Within DFT-r2SCAN, orthorhombic Mg$_2$Pd$_5$As (space group Pbam, No. 55) is found to have a mean net atomic charge of Mg from Bader analysis of 1.61 e, a mean net atomic charge of Pd from Bader analysis of -0.63 e and a mean net atomic charge of As from Bader analysis of -0.08 e.
Within DFT-r2SCAN, monoclinic Pt$_3$Au$_7$ (space group C2/m, No. 12) is found to have a DOS at the Fermi level of 0.40 per eV per atom.
orthorhombic Ba$_6$Ag$_5$Au (space group Cmmm, No. 65) was studied in DFT-r2SCAN, where its calculated electronic band gap E$_g$ with SOC included equals 0.00 eV.
Within r2SCAN+rVV10, La2RhTe (space group P21/m) is found to have a resistivity × MFP, worst axis of 36.9 ×10⁻¹⁶ Ω m².
PtGaO2 (space group R-3m) was studied in DFT-r2SCAN, where its platinum 5d density of states at the Fermi energy per eV per platinum atom equals 0.38, its gallium 4s density of states at the Fermi energy per eV per gallium atom equals 0.001, its gallium 4p density of states at the Fermi energy per eV per gallium atom equals 0.002 and its oxygen 2p density of states at the Fermi energy per eV per oxygen atom equals 0.008.
Within r2SCAN+U, tetragonal Ca$_8$ZnCo$_3$Si$_8$O$_{28}$ (space group P$\bar{4}$, No. 81) is found to have a 300 K effective density of valence-band states N$_V$ of 8.2e+20 per cm³, a separation of the two highest valence bands in the VBM spin channel of 0.00 eV and a separation of the valence-band edges of the two spin channels of 0.04 eV.
tetragonal La$_2$TiPt$_3$Ga$_4$ (space group P$\bar{4}$m2, No. 115) was studied in DFT-r2SCAN, where its lanthanum 5d density of states at the Fermi energy per eV per lanthanum atom equals 0.60, its lanthanum 4f density of states at the Fermi energy per eV per lanthanum atom equals 0.11, its titanium 3d density of states at the Fermi energy per eV per titanium atom equals 1.38, its platinum 5d density of states at the Fermi energy per eV per platinum atom equals 0.32, its gallium 4s density of states at the Fermi energy per eV per gallium atom equals 0.054 and its gallium 4p density of states at the Fermi energy per eV per gallium atom equals 0.45.
Within r2SCAN+U, CrCl2 (space group Pnnm) is found to have a cell volume per atom of 23 Å^3/atom. In experiments on it, the volume is 23.00 Å³/atom (diffraction).
Within DFT-r2SCAN, orthorhombic Ba$_2$Rh$_5$Ga$_4$ (space group Fmmm, No. 69) is found to have a Ga 4p orbital occupancy per atom of 2.1 and a band center ε_4p − E$_F$ of occupied Ga states of -2.76 eV.
Within DFT-r2SCAN, tetragonal BaCu$_4$SbP$_2$ (space group P4/mmm, No. 123) is found to have a DOS at the Fermi level of 0.36 per eV per atom.
Within DFT-HSE06, cubic Ag$_3$NbTe$_4$ (space group P$\bar{4}$3m, No. 215) is found to have a calculated smallest direct gap of 2.02 eV, a calculated electronic band gap E$_g$ with SOC included of 1.52 eV and a calculated minimum direct band gap with spin-orbit coupling of 2.00 eV.
Within DFT-HSE06, C2H10Co2F4N2O6P2 (space group C2/c) is found to have a calculated smallest direct gap of 4.90 eV.
Within r2SCAN+rVV10 shifted to the HSE06 gap, trigonal Cs$_2$La$_2$TeS$_3$ (space group P3m1, No. 156) is found to have a calculated excess of the optical onset over the energy gap of 0.52 eV, a direct optical absorption onset E$_{onset}$ at 10 μm⁻¹ of 3.03 eV, a direct-transition absorption coefficient α(589 nm) of 0.00 per μm and a limiting efficiency of a 0.5-micrometre-thick solar cell based on the direct absorption spectrum of 7.3 %.
orthorhombic Ca$_3$LaB$_{24}$ (space group Cmmm, No. 65) was studied in DFT-r2SCAN, where its bulk modulus B$_0$ equals 162 GPa.
monoclinic Sr$_2$CaMoO$_6$ (space group P2$_1$/c, No. 14) was studied in r2SCAN shifted to the HSE06 gap, where its n (λ = 589 nm, E at 55° to a) equals 2.18, its index of refraction along b at a wavelength of 589 nm equals 2.19 and its n(589 nm) at 20° from c equals 2.19.
Within DFT-r2SCAN, triclinic zirconium tetrafluoride (space group P$\bar{1}$, No. 2) is found to have a ΔE$_f$ of -4.0 eV per atom. In the lab, ZrF4 (C2/c) shows a formation enthalpy of -445 kcal/mol (single crystal, 298 K).
cubic Y$_8$CuSe$_7$ (space group Fm$\bar{3}$m, No. 225) was studied in DFT-r2SCAN, where its ΔE$_f$ equals -1.8 eV per atom.
Within DFT-r2SCAN, tetragonal BaZnGaAl$_2$ (space group I4mm, No. 107) is found to have a ΔE$_f$ of -0.4 eV per atom.
tetragonal Ca$_2$ZnO$_2$Br$_2$ (space group I4/mmm, No. 139) was studied in r2SCAN with spin–orbit coupling, where its r²SCAN energy gap with spin-orbit interaction equals 2.43 eV.
tetragonal Fe$_6$CoSi (space group P4/mmm, No. 123) was studied in DFT-r2SCAN, where its electric field gradient V$_{zz}$ at Co equals -0.46 ×10²¹ V/m², its asymmetry parameter of the electric field gradient at Co equals 0.00, its Co quadrupolar coupling constant C$_Q$ (absolute value) equals 4.64 MHz, its highest-frequency Co NQR line equals 0.994 MHz, its electric field gradient V$_{zz}$ at Si equals 0.13 ×10²¹ V/m² and its asymmetry parameter of the electric field gradient at Si equals 0.00.
Within DFT-r2SCAN, orthorhombic Y$_6$C$_4$Te (space group Cmcm, No. 63) is found to have an average atomic basin volume of yttrium from Bader analysis of 15.7 Å^3, an average atomic basin volume of carbon from Bader analysis of 21.5 Å^3 and an average atomic basin volume of tellurium from Bader analysis of 38.0 Å^3.
Within DFT-r2SCAN, ScRuSb (space group P-62m) is found to have an unscreened Drude plasma energy of 3.63 eV, a minimum unscreened ħω_p over polarizations of 1.45 eV, an energy of the lowest plasmon mode of 18.28 eV, an absorptance averaged over the solar spectrum in the opaque limit of 48 %, a visible light transmittance of a 10 nm film of 22 % and a spectral width of the hyperbolic regime of 0.43 eV.
Within r2SCAN+rVV10, orthorhombic Bi$_2$SnS$_4$ (space group Pnma, No. 62) is found to have an elastic tensor component C$_{11}$ of 50.8 GPa, an elastic tensor component C$_{12}$ of 26.1 GPa, an elastic tensor component C$_{13}$ of 9.3 GPa, an elastic tensor component C$_{22}$ of 91.6 GPa, an elastic tensor component C$_{23}$ of 37.4 GPa and an elastic tensor component C$_{33}$ of 70.1 GPa.
tetragonal Y$_{10}$C$_3$Bi$_4$ (space group I4/mmm, No. 139) was studied in r2SCAN+rVV10, where its Y–C nearest-neighbor distance equals 2.39 Å and its Y–Bi nearest-neighbor distance equals 3.21 Å.